Simulation summary

Y8Ni [P-62m] by PBEsol => mean atomic volume 28 Å³/atom
CrS [P6_3/mmc] by PET-OMat-S (machine-learned potential) (remark: not the ground state) => mean atomic volume 15 Å³/atom [experimental value: volume 14.81 Å³/atom (diffraction)]
CaTl2CdF6 [P4/mmm], at 3 GPa by MS0 => mean atomic volume 17 Å³/atom
NbAu [P4/mmm], biaxial ε∥ = -1%, (001) plane by PET-OMat-S (machine-learned potential) => mean atomic volume 18 Å³/atom